Computed values

Q: What does HSE06@PBE give for rock-salt PbTe (space group Fm-3m)?
A: The calculated band gap is 1.0 eV.
Experimentally, it has a band gap of 0.32 eV (298 K).

Task: estimate the RPBE result for ZrB2 (space group P6/mmm) (on the lattice of TaB2).
Answer: calculated band gap 0.0 eV

Q: What does r²SCAN give for Bi2Mg2Ca (space group P-3m1)?
A: The calculated band gap is 1.1 eV.

Task: estimate the HSEsol result for delafossite GaCuO2 (+1.2% strain applied along the [0001] axis).
Answer: calculated band gap 2.3 eV
When unstrained GaCuO2 (R-3m) is measured, the band gap is 2.55 eV (powder, optical absorption).

Q: What does GGA-PBEsol give for ordered Ca0.25Ba0.75 (space group Pm-3m)?
A: The calculated band gap is 0.0 eV.

Task: estimate the B3PW91 result for ordered In0.5Al0.5P (space group P-4m2).
Answer: calculated band gap 2.8 eV
In experiments on In0.5Al0.5P (alloy, F-43m), the smallest direct gap is 2.61 eV (film, 6e+17 carriers per cm³, p-type cladding layer in laser structure, photoreflectance).

Task: estimate the PBE+D4 result for perovskite MgKF3.
Answer: calculated band gap 6.9 eV

Q: What does r²SCAN give for ZnSr2P2 (space group I4/mmm)?
A: The calculated band gap is 0.7 eV.

Task: estimate the WC result for wurtzite BN (under an applied pressure of 7.5 GPa).
Answer: calculated band gap 5.1 eV
As measured, BN (phase not stated) at ambient pressure has a band gap of 6.4 eV (300 K, indirect).

Q: What does HSE give for rock-salt SrS (space group Fm-3m)?
A: The calculated band gap is 3.4 eV.
Experimentally, it has a band gap of 4.3 eV (face-centred cubic).

Q: What does HSE give for zinc-blende AlAs (space group F-43m) (at 1.5 GPa)?
A: The calculated band gap is 2.1 eV.
In the lab, AlAs (cubic, F-43m) at ambient pressure shows a band gap of 2.16 eV (indirect).

Task: estimate the RPBE result for rock-salt SiC (space group Fm-3m).
Answer: calculated band gap 0.0 eV
In the lab, SiC (4H, P63mc) shows a band gap of 3.26 eV (below 5 K).